compound  space group  system  method  remark  result  experiment
orthorhombic NiGe  Pnma  -  PBE  -  a 5.394 Å; unit cell dimension b 3.485 Å; lattice parameter c 5.841 Å; density 7.944 g/cc; mean nearest-neighbour (NN) spacing 2.353 Å; shortest interatomic distance 2.353 Å  a = 5.381, b = 3.428, c = 5.811 Å (on the paper's own axes)
NbNO  I41md, No. 109  (110) slab, d_slab = 5.6 Å  LAK  doubtful: it includes the strain energy of another functional's geometry  surface energy 1.33 J/m^2  -
rock-salt GdSb  -  (001) slab, d_slab = 15.3 Å  PBEsol  doubtful: it includes the strain energy of another functional's geometry  surface energy 0.63 J/m^2  -
RuPdSi2  P21, No. 4  (001) slab, d_slab = 4.7 Å  PET-OMAD-S (machine-learned potential)  -  surface energy 1.37 J/m^2  -